- MgFe6Ge6 (P6/mmm): r2SCAN volume per atom 13.8 A^3/atom; vs lab value: volume = 13.76 Å³/atom (diffraction)
- VMnIrGa (I-4m2): r2SCAN volume per atom 13.7 A^3/atom